| formula | space group | case | lab value | theory | remark | result |
|---|---|---|---|---|---|---|
| calcium hexafluoroplumbate (CaPbF6) | No. 148 | - | - | r2SCAN | - | formation energy per atom -2.83 eV/atom |
| BaSrScSbO6 | No. 146 | - | - | QSGW | - | theoretical E_gap 7.14 eV |
| Y2Mn3CoSi4 | P-4m2 | - | - | PET-OMat-S (machine-learned potential) | - | mean atomic volume 15.4 Å^3/atom |
| Hf3TiS4Se4 | No. 164 | +1.5% equibiaxial strain in (0001) | - | r²SCAN+D3(BJ) | - | theoretical E_gap 0.27 eV |
| Al4Zr2C5 | No. 166 | +1.5% uniaxial strain parallel to [1-100] | unstrained Al4Zr2C5 (R3m): volume = 11.86 Å³/atom (diffraction) | SevenNet-0 (machine-learned potential) | - | mean atomic volume 12.3 Å^3/atom |
| vanadium monosulfide (VS) | No. 62 | -0.8% equibiaxial strain in (010) | - | r2SCAN | - | density of states N(E) averaged over approximately E_F ± 0.2 eV 0.869 states/eV per atom; E_strained − E_unstrained 1.779 meV per atom; mean in-plane stress σ_∥ (positive = tensile) -2.607 GPa |
| chromium disilicide (CrSi2) | No. 123 | - | CrSi2 (P6222): formation enthalpy = -23 kcal/mol, or -0.332 eV/atom (298 K) | MACE-MPA-0 (machine-learned potential) | not the ground state | formation energy per atom -0.15 eV/atom |
| TlVF8 | Amm2 | on the lattice of TlNbF8 | - | r2SCAN | - | median energy of optical excitations 6.242 eV |